Computed values

BiSb3Se2Te4 [No. 8], neutral Te_{i} defect, 30 atoms per supercell by PBEsol0 → theoretical largest Eg near the Fermi energy 1.033 eV, theoretical electronic gap between occupied and empty levels 1.033 eV
ordered GaTe0.25Se0.5S0.25 [No. 156], P_{Se} defect (site 2 of 2), 12.5% P-doped by revPBE+D3 → theoretical largest Eg near the Fermi energy 0.399 eV, theoretical electronic gap between occupied and empty levels 0.000 eV
gallium(II) sulfide, Pb_{Ga} defect in a sheet, 1 of 18 replaced by hybrid DFT (HSE06) → theoretical largest Eg near the Fermi energy 1.511 eV, theoretical electronic gap between occupied and empty levels 0.734 eV, largest atomic spin magnetic moment 0.182 μ_B
21R-silicon carbide [No. 160], Al_{Si} defect (site 7 of 7), 4.76% Al-doped by DFT-PBEsol → theoretical largest Eg near the Fermi energy 1.580 eV, theoretical electronic gap between occupied and empty levels 0.000 eV [expt.: undoped SiC (21R, R3m): band gap 2.86 eV (exciton energy gap, at 4.2 or 6 K)]
ordered Na0.8Li0.2F [No. 166], K_{Na} defect (site 1 of 2), 1 of 12 replaced by PBE0@PBE → theoretical largest Eg near the Fermi energy 9.401 eV, theoretical electronic gap between occupied and empty levels 9.401 eV
ordered AlSb0.25P0.25As0.5 [No. 6], neutral V_{Al} defect (next to 3 As and 1 Sb), 32 atoms per supercell by DFT-PBEsol → theoretical largest Eg near the Fermi energy 0.363 eV, theoretical electronic gap between occupied and empty levels 0.000 eV
TiSnS3Se [P3m1] by PBEsol0 → theoretical largest Eg near the Fermi energy 1.222 eV, theoretical electronic gap between occupied and empty levels 1.222 eV
ordered In0.5Ga0.5S [No. 160] by HSE06@PBE → theoretical largest Eg near the Fermi energy 1.715 eV, theoretical electronic gap between occupied and empty levels 1.715 eV
ordered Hf0.5Zr0.5O2 [No. 115], neutral V_{O} defect (next to 2 Zr), 24 atoms per supercell by DFT (LDA) → theoretical largest Eg near the Fermi energy 2.765 eV, theoretical electronic gap between occupied and empty levels 0.980 eV
ordered W0.5Mo0.5S2 [No. 187], Cl_{S} defect (next to 3 W), 1 of 16 replaced by DFT-PBE → theoretical largest Eg near the Fermi energy 0.598 eV, theoretical electronic gap between occupied and empty levels 0.000 eV [expt.: undoped W0.5Mo0.5S2 (alloy, P63/mmc): band gap 1.4 eV (photoluminescence at ambient conditions)]
ordered Ga0.875Al0.125N [No. 8] by DFT-PBEsol → theoretical largest Eg near the Fermi energy 2.137 eV, theoretical electronic gap between occupied and empty levels 2.137 eV
ordered Mg0.5Zn0.5O [No. 187] by RPBE → theoretical largest Eg near the Fermi energy 1.582 eV, theoretical electronic gap between occupied and empty levels 1.582 eV [expt.: Mg0.5Zn0.5O (alloy): band gap 4.5 eV (film)]
Ta2O5 [Pbam] by hybrid DFT (HSE06) → theoretical largest Eg near the Fermi energy 4.439 eV, theoretical electronic gap between occupied and empty levels 4.439 eV [expt.: Ta2O5 (phase not stated): band gap 4.2 eV (300 K)]
ordered Mg0.25Zn0.75O [No. 215], neutral Mg_{Zn} defect, 32 atoms per supercell by HSE06@PBE → theoretical largest Eg near the Fermi energy 3.114 eV, theoretical electronic gap between occupied and empty levels 3.114 eV [expt.: Mg0.25Zn0.75O (alloy, P63mc): band gap 3.83 eV (film, optical absorption)]
rocksalt rubidium bromide by r²SCANh → theoretical largest Eg near the Fermi energy 5.529 eV, theoretical electronic gap between occupied and empty levels 5.529 eV [expt.: band gap 7.4 eV (rocksalt)]
cubic tungsten trioxide, neutral H_{i} defect, 32 atoms per supercell by HSE03 → theoretical largest Eg near the Fermi energy 0.682 eV, theoretical electronic gap between occupied and empty levels 0.682 eV, total magnetic moment per cell 0.999 μ_B, largest atomic spin magnetic moment 0.389 μ_B [expt.: WO3 (P21/c): band gap 2.7 eV (n-type)]
MgZnGeO4 [No. 24], neutral V_{Ge} defect, 28 atoms per supercell by HSE06@PBE (remark: doubtful) → theoretical largest Eg near the Fermi energy 2.362 eV
ZnGa6SiN8 [No. 111] by PBE+D3 → theoretical largest Eg near the Fermi energy 1.896 eV, theoretical electronic gap between occupied and empty levels 1.896 eV
Al6C3N2 [No. 166], neutral V_{C} defect (4-fold site), 33 atoms per supercell by hybrid DFT (HSE06) (remark: doubtful) → theoretical largest Eg near the Fermi energy 1.306 eV, total magnetic moment per cell 0.000 μ_B
ordered W0.5Mo0.5SSe [No. 156], neutral Mo_{Se} defect (next to 3 Mo), biaxially strained by -1.5% in the (0001) plane, cell of 24 atoms by HSEsol → theoretical largest Eg near the Fermi energy 0.592 eV, theoretical electronic gap between occupied and empty levels 0.592 eV, total magnetic moment per cell 2 μ_B, largest atomic spin magnetic moment 1.916 μ_B [expt.: W0.5Mo0.5SSe (alloy, P63/mmc): optical gap 1.74 eV (nanostructure, UV-Vis absorbance)]
tantalum niobium oxide TaNbO5 [No. 26], neutral Ta_{Nb} defect, 28 atoms per supercell by DFT-PBEsol → theoretical largest Eg near the Fermi energy 2.787 eV, theoretical electronic gap between occupied and empty levels 2.787 eV
TiSi2O6 [No. 21], N_{O} defect (next to 2 Si), 16.7% N-doped by DFT (r2SCAN) → theoretical largest Eg near the Fermi energy 2.938 eV, theoretical electronic gap between occupied and empty levels 0.000 eV
nickel zirconium fluoride NiZrF6 [No. 225] by hybrid DFT (HSE06) (remark: doubtful) → theoretical largest Eg near the Fermi energy 6.326 eV
indium gallium aluminum nitride In4GaAlN6 [No. 156] by WC → theoretical largest Eg near the Fermi energy 0.281 eV, theoretical electronic gap between occupied and empty levels 0.281 eV